Simulation summary

Q: What does PBE give for AlGaN2 [P3m1, No. 156] ((0001) plane strained biaxially by +1%)?
A: The me* is 0.22 m0.

Q: What does PW91 give for rock-salt CrN [Fm-3m, No. 225] (remark: not the ground state)?
A: The cell volume per atom is 9 Å3/atom.
As measured, it has a volume of 8.92 Å³/atom (diffraction).

Task: estimate the HSE06@PBE result for GeO8Si3 [C2, No. 5] (+1.6% strain along the [010] axis, no transverse cell relaxation).
Answer: calculated smallest direct gap 6.809 eV

Q: What does PBE+D3(BJ) give for wurtzite AsIn [P6_3mc, No. 186] (remark: without LO-TO splitting)?
A: The highest Γ-point phonon frequency is 211 1/cm.
As measured, AsIn (P63mc) has a highest zone-centre phonon of 217.2 cm⁻¹ (nanostructure, 78 K, Raman scattering).

Task: estimate the PBEsol result for NbO6Sr2Ti [P4/mmm, No. 123].
Answer: unit-cell parameter a 3.959 angstrom, unit cell dimension c 7.923 angstrom, crystal density 5.510 g/cm^3, mean distance to the closest neighbouring atom 2.124 angstrom, distance from titanium to the closest atom in its first coordination shell 1.971 angstrom and d_max from Ti to its first coordination shell 1.979 angstrom

Q: What does AM05 give for FePtNi2 [P-3m1]?
A: The average DOS within approximately ±0.2 eV of the Fermi level is 1.111 states/eV per atom, the mean Fermi speed is 3.017 10⁵ m/s, the spin polarisation near the Fermi level is -64.89 % and the max. atomic spin moment ms is 2.691 Bohr magnetons.

Task: estimate the PBE result for HfO4Zr [P-4m2, No. 115].
Answer: enthalpy of formation -3.4 eV atom⁻¹

Task: estimate the MACE-MPA-0 (machine-learned potential) result for AlRu5Ta2Ti2 [Amm2, No. 38] (uniaxial strain ε = +1% along [001]).
Answer: strain energy Es 1.158 meV atom⁻¹ and applied uniaxial stress (σ > 0 for tension) 2.490 GPa

Q: What does PBE give for Ta3VO10 [Pm]?
A: The calculated smallest direct gap is 1.535 eV.

Task: estimate the LDA (VWN) result for N4TiZr3 [P4/mmm, No. 123] ((001) plane strained biaxially by +1.5%).
Answer: average DOS within approximately ±0.2 eV of the Fermi level 0.383 states/eV per atom

Q: What does r2SCAN give for NbO4Sb [Cmmm, No. 65] (4 GPa)?
A: The cell volume per atom is 13 Å3/atom.
Experiment gives NbO4Sb (Pna21) at ambient pressure a volume of 13.47 Å³/atom (diffraction).

Task: estimate the PBEsol result for AlMg2Pd [F-43m, No. 216] (at the lattice parameters of Li2PdAl).
Answer: average DOS within approximately ±0.2 eV of the Fermi level 0.231 states/eV per atom, mean Fermi speed 10.32 10⁵ m/s, free-carrier plasma energy averaged over all directions 6.996 eV and directionally averaged resistivity–mean free path product 10.68 10⁻¹⁶ Ω m²

Task: estimate the AM05 result for As2Ga3InSb2 [P3m1, No. 156] (+2.4% (0001) biaxial strain, out-of-plane dimension fixed).
Answer: calculated electronic band gap 0.0 eV

Task: estimate the PBEsol result for C2Ge2HfSi3 [P3m1, No. 156] (3 GPa).
Answer: average DOS within approximately ±0.2 eV of the Fermi level 0.346 states/eV per atom

Q: What does MACE-MPA-0 (machine-learned potential) give for CNNbTa [Pmm2, No. 25]?
A: The cell volume per atom is 11 Å3/atom.

Task: estimate the GLLB-SC result for Ge4SSe2Te [Pm] (+1% biaxial strain in the (001) plane).
Answer: calculated smallest direct gap 1.271 eV

Q: What does r2SCAN give for IrNbO8Ru2 [Imm2, No. 44] (10 GPa)?
A: The unit-cell parameter a is 6.369 angstrom, the lattice constant b is 6.484 angstrom, the unit cell dimension c is 6.108 angstrom, the crystal density is 8.101 g/cm^3, the mean distance to the closest neighbouring atom is 1.944 angstrom and the d_max from Ir to its first coordination shell is 1.977 angstrom.

Task: estimate the WC result for HfN3TiZr [P3m1, No. 156] ((0001) plane strained biaxially by +1.5%).
Answer: average DOS within approximately ±0.2 eV of the Fermi level 0.336 states/eV per atom

Q: What does SevenNet-0 (machine-learned potential) give for Cr2CuScSe6 [R3, No. 146]?
A: The elastic stiffness c11 is 69.14 GPa, the elastic stiffness c12 is 26.20 GPa, the elastic stiffness c13 is 24.69 GPa, the elastic stiffness c33 is 39.71 GPa and the elastic stiffness c44 is 0.23 GPa.

Task: estimate the B3PW91 result for PbSSeSn [Pm, No. 6] (uniaxial strain ε = -2.25% along [010]).
Answer: calculated smallest direct gap 1.776 eV

Task: estimate the r2SCAN result for hexagonal Si2W (+2% (11-20) biaxial strain, out-of-plane dimension fixed) (remark: without LO-TO splitting).
Answer: highest Γ-point phonon frequency 397 1/cm
In the lab, Si2W (I4/mmm) shows a highest zone-centre phonon of 450 cm⁻¹ (film, Raman scattering).

Task: estimate the LDA result for 2H-Au ((11-20) plane strained biaxially by +0.8%).
Answer: mean Fermi speed 12.45 10⁵ m/s

Task: estimate the r2SCAN+D3(BJ) result for NbSSe [R3m, No. 160] (remark: doubtful).
Answer: unit-cell parameter a 3.395 angstrom and unit cell dimension c 18.75 angstrom

Q: What does SevenNet-0 (machine-learned potential) give for Pt3Ag5 [Pm]?
A: The enthalpy of formation is 0.0 eV atom⁻¹.